Computed values

Compound	Symmetry	measured	Method	Mean atomic volume [Å³/atom]
calcium manganese nitride Ca4MnN4	P-1, no. 2	-	DFT-r2SCAN	14.9
langasite-type STGS	-	volume = 13.15 Å³/atom (diffraction)	DFT-r2SCAN	13.2
LuFeTeO6	P-31c, no. 163	-	r²SCAN+U	12.1
Zr-Ti-Au compound Zr3TiAu4	P4mm, no. 99	-	DFT-r2SCAN	19.2
SrEuCmNbO6	P-1, no. 2	-	DFT-r2SCAN	14.5
dysprosium cobalt boride Dy3Co11B4	P6/mmm, no. 191	volume = 11.96 Å³/atom (diffraction)	DFT-r2SCAN	11.7
KLa(NH2)4	C2/c	-	DFT-r2SCAN	12.1
Ba-Au-Sn compound BaAu4Sn6	P-6m2, no. 187	-	DFT-r2SCAN	24.9
NbMn2Ga5	I4/mmm	-	DFT-r2SCAN	14.7
M-holmium tantalate	-	-	DFT-r2SCAN	12.1
calcium indium aluminum selenide Ca2InAlSe5	Cmc2_1, no. 36	-	r²SCAN+rVV10	24.3
Ca-Al compound CaAl12	I4/mmm, no. 139	-	DFT-r2SCAN	17.6
TiAuGa	F-43m	-	DFT-r2SCAN	18.4
silver bismuth scandium selenide Ag2BiScSe4	P2/m, no. 10	-	DFT-r2SCAN	23.5
Sc-Hf-Zr compound Sc2HfZr4	R3m, no. 160	-	DFT-r2SCAN	23.6
Sn5TeS4	C2/m, no. 12	-	r²SCAN+rVV10	25.6
Rb2DyYSe4	P2/m	-	r²SCAN+rVV10	30.1
Fe4Ni15Ru	P4/mmm	-	DFT-r2SCAN	11.0
K2CaSn2S4	C2/m	-	r²SCAN+rVV10	29.7
Mo-Ru compound MoRu3	Pmmn, no. 59	-	DFT-r2SCAN	14.0
potassium zinc bromide K3ZnBr5	I4/mcm, no. 140	-	r²SCAN+rVV10	31.0
lithium silver carbide LiAgC2	P-6m2, no. 187	-	DFT-r2SCAN	16.4
magnesium cobalt rhodium boride Mg2CoRh5B2	P4/mbm, no. 127	-	DFT-r2SCAN	12.6
cobalt rhodium antimonide CoRhSb2	Pmma, no. 51	-	DFT-r2SCAN	18.1